compound  symmetry  case  theory  remark  result  lab value
(001) TaTiSb surface  I4/mmm, no. 139  slab thickness = 14.3 Å  BEEF-vdW  doubtful: it includes the strain energy of another functional's geometry  surface formation energy 0.8 J/m^2  -
delta-GaSe  P63mc  sheet, 1 layer  r²SCAN+D3(BJ)  -  E_vac − E_VBM 6.1 eV  GaSe (P-6m2): ionisation energy = 5.4 eV (ultraviolet photoemission in ultrahigh vacuum)
WCaO4  P2/c, no. 13  V_W^× center, 24-atom host supercell, chemical potentials taken from the elemental phases  LDA  -  formation energy 12.5 eV  -
Sn3MoS4Te4  Cm, no. 8  Mo_Te^× center (3-fold site), 24-atom host supercell, chemical potentials taken from the elemental phases  r²SCAN  -  formation energy 1.7 eV  -
SnCdCu2Te4  I-42m, no. 121  Mo_Cd center, 1-in-4 replacement  r²SCAN  -  substitution energy 2.5 eV  -
HfTaGe  I4/mmm  -  WC  -  DOS within ~0.2 eV of EF 0.432 states/eV per atom  -
Co2ZrY  P4/mmm, no. 123  -  r²SCAN  -  total magnetic moment per atom 0.3 μ_B/atom  -
tetragonal SrTiO3  I4/mcm  Si substituting for O (4-fold site), 1 in 24  r²SCAN+D3(BJ)  -  total magnetization of the cell 2 μ_B; maximum spin magnetic moment on a single atom 0.638 μ_B  -
TiNbGe  I4/mmm  Sn substituting for Nb, 1 in 10  PBEsol  -  substitution energy 1.5 eV  -
In2AlSb3  P1  Zn substituting for Al, 1 in 6  r²SCAN  -  DOS within ~0.4 eV of EF 0.374 states/eV per atom  -
CaYAgAl  F-43m  (110) surface, 5.1 Å film  HSE06  doubtful: it includes the strain energy of another functional's geometry  surface formation energy 0.8 J/m^2  -
Fe2HfGe  Fm-3m, no. 225  -  HSE06  -  calculated bandgap energy 1.7 eV  -